Simulation summary

Nb<sub>2</sub>PdSn<sub>2</sub> (Imma, no. 74) / DFT-r2SCAN / V/N 20 A^3/atom
Cu2Zr2O5 (P-1) / DFT-r2SCAN / V/N 12 A^3/atom
SrCu2(BO3)2 (I-42m) / r2SCAN+U / V/N 12 A^3/atom; vs expt.: volume = 12.21 Å³/atom (100 K, diffraction)
V<sub>2</sub>SiO<sub>6</sub> (C2, no. 5) / r2SCAN+U / V/N 12 A^3/atom
Ca2WAl (Cmcm) / DFT-r2SCAN / V/N 29 A^3/atom
Ge<sub>2</sub>Se<sub>5</sub> (I4<sub>1</sub>cd, no. 110) / r2SCAN+rVV10 / V/N 28 A^3/atom
MnSbO<sub>4</sub> (I4<sub>1</sub>md, no. 109) / DFT-r2SCAN / V/N 11 A^3/atom
Ga<sub>2</sub>SiO<sub>5</sub> (P2<sub>1</sub>/m, no. 11) / DFT-r2SCAN / V/N 11 A^3/atom
AgBBr<sub>4</sub> (I-4, no. 82) / DFT-r2SCAN / V/N 30 A^3/atom
Sr<sub>3</sub>SnO<sub>4</sub> (P6<sub>3</sub>mc, no. 186) / DFT-r2SCAN / V/N 17 A^3/atom
AgCuAl2O4 (P-6m2) / DFT-r2SCAN / V/N 10 A^3/atom
Cs3Na2Mn2F9 (I4/mmm) / r2SCAN+U / V/N 17 A^3/atom